Computed values

We ran r2SCAN meta-GGA on Na2Cd2OTe2 (space group I4/mmm) and found that its calculated band gap is 1.71 eV.

We ran G0W0 with the Bethe-Salpeter equation (from r²SCAN) on RbBaNbO4 (space group P212121) and found that its calculated optical gap by G0W0 and the Bethe-Salpeter equation is 5.76 eV, its energy of the lowest direct exciton by G0W0 and the Bethe-Salpeter equation is 5.76 eV and its calculated binding energy of the exciton that the optical gap counts is 0.92 eV.

When a (001) slab of La2Mn4GeSiC2 (space group Amm2) is calculated with r2SCAN meta-GGA, the surface energy is 1.47 J/m2.

When CuHgPCl (space group P21/c) is calculated with r²SCAN+rVV10, the volume is 21.1 Å³/atom.

We ran HSE06 hybrid DFT on NaMnMoO4F (space group C2/c) and found that its mean altermagnetic splitting in HSE06 is 0.091 eV.

When TiVCrC (space group P4/nmm) is calculated with r2SCAN meta-GGA, the density is 5.71 g/cm³, the energy above competing phases is 100 meV/atom, the cohesive energy is 5.54 eV/atom and the states at Fermi level is 0.40 per eV per atom.

We ran r2SCAN meta-GGA on MoNiSi (space group Pnma) and found that its density is 8.06 g/cm³, its cohesive energy is 5.47 eV/atom and its states at Fermi level is 0.547 per eV per atom.

We ran r²SCAN+U on CuB2O4 (space group Pc) and found that its volume is 8.2 Å³/atom. In experiments on CuB2O4 (I-42d), the volume is 8.82 Å³/atom (diffraction).

We ran r2SCAN meta-GGA on Sc2WN4 (space group Cm) and found that its formation energy is -1.30 eV/atom.

We ran r2SCAN meta-GGA on Ga7B3 (space group C2/m) and found that its density is 5.28 g/cm³, its energy above competing phases is 127 meV/atom, its cohesive energy is 3.72 eV/atom and its states at Fermi level is 0.19 per eV per atom.

When AlHfVO6 (space group P21/c) is calculated with r2SCAN meta-GGA, the calculated band gap is 2.73 eV.

When Fe4CoNiPd2Al8 (space group I4/mmm) is calculated with r2SCAN meta-GGA, the volume is 12.6 Å³/atom.

We ran r2SCAN meta-GGA on Nb2VN3 (space group P63/mmc) and found that its shear modulus is 201 GPa and its Young's modulus is 495 GPa.

When CoAlB (space group Amm2) is calculated with r2SCAN meta-GGA, the volume is 9.6 Å³/atom.

When BiCuO2F (space group Cc) is calculated with r²SCAN+rVV10, the volume is 12.9 Å³/atom.

We ran r2SCAN meta-GGA on V5Ru2Pt3 (space group Cmmm) and found that its volume is 13.9 Å³/atom.

We ran r2SCAN meta-GGA on the (103) surface of AgAuSe2 (space group P42/mmc) and found that its surface energy is 0.33 J/m2.

We ran r²SCAN+U on Cu8W3MoTc4O24 (space group R-3) and found that its bulk modulus is 226 GPa.

We ran r2SCAN meta-GGA on ScAu2Zn (space group Fm-3m) and found that its volume is 17.4 Å³/atom.

We ran r2SCAN meta-GGA on a (10-17) slab of W2O3 (space group R-3c) and found that its surface energy is 2.12 J/m2.

When NiMnS2 (space group I-42d) is calculated with r²SCAN+rVV10, the magnetic moment is 0.75 μB/atom.

We ran r²SCAN+DMFT at 600 K with a fixed double counting, paramagnetic on Fe6PdCuAl8 (space group P4/mmm) (double counting: fixed, bands: r2scan, kelvin: 600) and found that its paramagnet's gap by DMFT is 0.0 eV.

When Nb8Si (space group P4bm) is calculated with r2SCAN meta-GGA, the density is 8.09 g/cm³, the energy above competing phases is 78 meV/atom, the cohesive energy is 6.38 eV/atom and the states at Fermi level is 1.09 per eV per atom.

When TiSnWO7 (space group R-3m) is calculated with r²SCAN+rVV10, the formation energy is -2.25 eV/atom.

When W3Co2Al (space group P4/mmm) is calculated with r2SCAN meta-GGA (remark: the magnetic order is undecided), the largest atomic moment is 2.07 μB, the magnetisation is 0.26 T, the size of the spin polarisation at Fermi level is 19 % and the lead of parallel spins over the best other order is -31 meV per magnetic atom.

When TiFeNiAl (space group F-43m) is calculated with r2SCAN meta-GGA, the volume is 12.5 Å³/atom.

We ran r2SCAN meta-GGA on ScW4B (space group P4/nmm) and found that its formation energy is 0.04 eV/atom.

When In2O (space group Pn-3m) is calculated with r2SCAN meta-GGA, the magnetic moment is 0.00 μB/atom.

We ran HSEsol on Cs4Ag2VPS8 (space group P1) and found that its magnetic moment is 0.00 μB/atom.

When FeAl3C3 (space group R3m) is calculated with r2SCAN meta-GGA, the largest atomic moment is 2.76 μB, the magnetisation is 0.00 T and the lead of parallel spins over the best other order is -400 meV per magnetic atom.

We ran DFT (r²SCAN) on BaMgFe4O8 (space group P-31m) (start: r²SCAN) and found that its band gap of the r2SCAN run from which G0W0 starts is 2.84 eV.

When FeSe (space group P42/mnm) is calculated with HSE06 hybrid DFT, the calculated least direct gap is 1.47 eV.